Calculated properties

With rev-vdW-DF2, we obtain for Ge₄SSe₂Te (space group Pm) a ΔEf of -0.2 eV per atom.
Calculations on LiPt₂Sn (space group Fm3̄m) with r2SCAN+rVV10 yield a ΔEf of -0.6 eV per atom.
With vdW-DF-C09, we obtain for NiCdO₄ (space group Amm2) a ΔEf of -0.7 eV per atom.
With PET-OMat-S+D3(BJ) (machine-learned potential), we obtain for AlB5N5P (space group Cm) a ΔEf of -0.9 eV per atom.
With r²SCAN, we obtain for Zn₃SeTe₂ (space group C2/m) a ΔEf of -0.3 eV per atom.
With PBE+D3(BJ), we obtain for TiMoS₄ (space group P6̄m2) a ΔEf of -1.1 eV per atom.
With GGA-PBEsol, we obtain for Cu₂AuIn (space group F4̄3m) a ΔEf of 0.0 eV per atom.
With GGA-PBEsol, we obtain for Zr₂V₂GeSi (space group P4mm) a ΔEf of -0.8 eV per atom.
With r2SCAN+rVV10, we obtain for La₂V₂O₉ (space group C2/m) (remark: doubtful: it includes the strain energy of another functional's geometry) a ΔEf of -2.8 eV per atom.
With PET-OMat-S (machine-learned potential), we obtain for YSc2Ga3N6 (space group C2) a ΔEf of -0.9 eV per atom.
With GGA-PBE, we obtain for Zr3NbO8 (space group Amm2) (remark: doubtful: it includes the strain energy of another functional's geometry) a ΔEf of -3.1 eV per atom.
Calculations on Ta₂NbN₃ (space group P6̄) with PET-OMat-S (machine-learned potential) yield a ΔEf of -1.1 eV per atom.
Calculations on MoGeO₄ (space group Cmmm) with GGA-PBEsol (remark: doubtful: it includes the strain energy of another functional's geometry) yield a ΔEf of -1.8 eV per atom.
Calculations on sudburyite (palladium antimonide) (initial structure: P63/mmc) with LAK yield a ΔEf of -0.3 eV per atom.
With PET-OMat-S (machine-learned potential), we obtain for W₃MoGe₂Si₆ (space group C2/m) a ΔEf of -0.3 eV per atom.
Experiment gives MoB (I41/amd) a formation enthalpy of -104 kJ/mol (at 298 K). With rev-vdW-DF2, we obtain for MoB (space group I41/amd) a ΔEf of -0.5 eV per atom.
Calculations on Ni₂CoIn₃ (space group Cmmm) with GGA-PBEsol yield a ΔEf of -0.1 eV per atom.
Calculations on BaAl₂HfO₆ (space group P4/mmm) with GGA-PBEsol yield a ΔEf of -3.0 eV per atom.
With r²SCAN, we obtain for Ni4GeSi3 (space group R3) a ΔEf of -0.3 eV per atom.
With PET-OMAD-S (machine-learned potential), we obtain for ScAl3N4 (space group Cm) (Cm order with 46% unlike pairs) a ΔEf of -1.5 eV per atom.
With GGA-PBEsol, we obtain for CdAlS₂F (space group P4/mmm) a ΔEf of -1.2 eV per atom.
Calculations on AlB₃As₄ (space group P6̄m2) with DFT-LDA yield a ΔEf of 0.7 eV per atom.
With PET-MAD-S 1.6 (machine-learned potential), we obtain for CuTa (space group Cmcm) (remark: doubtful: it relaxed to a cell whose proportions differ from the given one's by over 8%) a ΔEf of 0.1 eV per atom.
With GGA-PBEsol, we obtain for HfCoRuSi₂ (space group Cmme) a ΔEf of -0.8 eV per atom.